First-principles data

crystal & space group & observed & theory & result \\
\hline
GaSi11 & Cm & - & PET-MAD-S 1.6 (machine-learned potential) & min. optical phonon freq. at Γ (imag. as negative) 57.68 cm-1 \\
tetragonal PdS & P42/mmc, No. 131 & PdS (P42/m): volume 17.08 Å³/atom (diffraction) & DFT (PBE) & cell volume per atom 19.5 Å^3/atom \\
rhombohedral YFeO3 & R-3c, No. 167 & YFeO3 (Pnma): volume 11.19 Å³/atom (diffraction) & DFT-LDA & cell volume per atom 9.8 Å^3/atom \\
tetragonal ordered Si0.5Ge0.5 & I-4m2, No. 119 & - & PBE+SOC & cell volume per atom 17.2 Å^3/atom \\